| Crystal | Symmetry | Case | Functional | Remark | Result | experiment |
|---|---|---|---|---|---|---|
| Sc2HfN2 | No. 71 | - | DFT-HSE06 | - | volume 13.9 Å3/atom | - |
| CaNiC | P42/mmc | on the lattice of CaNiN | SOGGA | - | lowest zone-center optical phonon frequency (negative if imaginary) 112.0 cm⁻¹ | - |
| Pb2ZnSn3Se6 | No. 12 | - | DFT-r2SCAN | - | calculated density 6.627 g/cm³; average nearest-neighbor distance 2.757 Å; lattice constant a 18.61 Å; lattice constant b 4.289 Å; c lattice constant 8.559 Å; cell angle beta (conventional cell) 106.1 ° | - |
| Ti3MoGe2 | No. 10 | - | DFT-HSE06 | - | calculated bandgap energy 0.00 eV | - |
| Ca3PN3 | No. 123 | - | rSCAN | - | average DOS within approximately ±0.2 eV of the Fermi level 0.377 states/eV per atom | - |
| ZnAl2Se4 | P-42m | -0.75% uniaxial strain along [110] | DFT-PBEsol | - | calculated bandgap energy 2.02 eV | unstrained ZnAl2Se4 (I-4): band gap 3.52 eV (13 K, optical energy gap) |
| K3RbGe2As4 | No. 8 | +2% strain along the [100] axis, no transverse cell relaxation | DFT-PBEsol | - | strain energy 1.381 meV atom⁻¹; uniaxial stress (+ tensile, − compressive) 0.695 GPa | - |
| K4IBrCl2F4 | No. 38 | (001) plane strained biaxially by -3% | DFT-r2SCAN | - | lattice constant a 5.247 Å; lattice constant b 5.249 Å; c lattice constant 20.68 Å; calculated density 2.974 g/cm³; average nearest-neighbor distance 2.437 Å; minimum first-shell distance around Cl 2.213 Å | - |
| ScAl2N3 | Imm2 | - | DFT-PBEsol | without LO-TO splitting | maximum zone-center phonon frequency (no LO-TO splitting) 677 cm⁻¹ | - |
| BaZn2AgGe | No. 107 | - | PET-MAD-S 1.6 (machine-learned potential) | - | second-order elastic constant C44 26.67 GPa; Poisson's ratio (Hill) 0.315; longitudinal wave velocity of the polycrystalline aggregate 3.537 km/s; S-wave velocity of the polycrystalline material 1.839 km/s; Debye temperature derived from elastic moduli 217.5 K | - |
| MgCdHf2O6 | No. 38 | - | DFT-PBEsol | - | effective mass of electrons 0.40 mₑ | - |
| Ba2AuCuAs2 | No. 38 | - | rMS-RPBEl | - | calculated bandgap energy 0.00 eV | - |